According to r²SCAN, K2NaCaF6 [Fm-3m] (at 6 GPa) has an average volume per atom of 14.9 Å³/atom.
In the lab, Ba2ZnWO6 (Fm-3m) shows a volume of 13.37 Å³/atom (diffraction). According to r²SCAN, Ba2ZnWO6 [Fm-3m] has an average volume per atom of 13.4 Å³/atom.
In the lab, unstrained BaSiF6 (R-3m) shows a volume of 13.08 Å³/atom (diffraction). According to HISS, rhombohedral BaSiF6 (barium silicofluoride) [R-3m] (under uniaxial strain of +2% in the [0001] direction) has an average volume per atom of 13.3 Å³/atom.
At the r²SCAN level, rhombohedral Ga7N5As2 [R3m] shows an average volume per atom of 14.7 Å³/atom.
At the PET-OMAD-S (machine-learned potential) level, HfPd2 [I4/mmm] shows an average volume per atom of 16.5 Å³/atom.
At the PBEsol level, cubic CdRh2Sn [Fm-3m] shows an average volume per atom of 16.1 Å³/atom.
According to HSE06, Ta2Nb2Pt [Cm] has an average volume per atom of 17.2 Å³/atom.
According to HSE06, tetragonal LaMgPtGe2 [I-4m2] has an average volume per atom of 19.9 Å³/atom.
Measurements on Ba2MnTeO6 (Fm-3m) find a volume of 13.91 Å³/atom (diffraction). At the r²SCAN level, cubic Ba2MnTeO6 [Fm-3m] (remark: not the ground state) shows an average volume per atom of 13.9 Å³/atom.
At the PBEsol level, orthorhombic MoNiGe [Pnma] shows an average volume per atom of 13.2 Å³/atom.
According to r²SCAN, monoclinic ordered AgGaTe0.5S1.5 [C2] has an average volume per atom of 23.5 Å³/atom.
According to rev-vdW-DF2, tetragonal Sn3Ge2Si [I-4m2] has an average volume per atom of 29.7 Å³/atom.
At the r2SCAN+rVV10 level, hexagonal ordered Ge0.5Si0.5C [P-6m2] (under uniaxial strain of +1% in the [11-20] direction) shows an average volume per atom of 15.2 Å³/atom.
At the LDA level, orthorhombic Ni5Al3 [Cmmm] shows an average volume per atom of 11.0 Å³/atom.
According to PET-MAD-S 1.6 (machine-learned potential), rhombohedral Zr3N2 [R-3m] (under uniaxial strain of -2.4% in the [1-100] direction) has an average volume per atom of 14.8 Å³/atom.
At the r2SCAN+D3(BJ) level, monoclinic TeSe3O8 [Pm] shows an average volume per atom of 14.4 Å³/atom.
According to SevenNet-l3i5 (machine-learned potential), SrPdF6 [Fm-3m] has an average volume per atom of 20.3 Å³/atom.
When CaWO4 (I41/a) is measured, the volume is 13.03 Å³/atom (diffraction). According to PBEsol, CaWO4 [P2/c] has an average volume per atom of 12.7 Å³/atom.
According to SevenNet-0 (machine-learned potential), cubic Co3PtN [Pm-3m] ((001) plane strained biaxially by +1%) has an average volume per atom of 10.6 Å³/atom.
According to LDA, cubic TiNbMn4 [F-43m] (remark: doubtful) has an average volume per atom of 12.1 Å³/atom.
According to MACE-MPA-0 (machine-learned potential), tetragonal Pd5Pt [P4/mmm] has an average volume per atom of 15.5 Å³/atom.
According to vdW-DF2, monoclinic SrCaP [P2/m] has an average volume per atom of 39.4 Å³/atom.
According to HSE06, tetragonal AgMnSe2 [I-42d] (remark: not the ground state; doubtful) has an average volume per atom of 26.1 Å³/atom.
As measured, Ti (P63/mmc) has a volume of 17.64 Å³/atom (diffraction). According to TM, hcp titanium has an average volume per atom of 17.2 Å³/atom.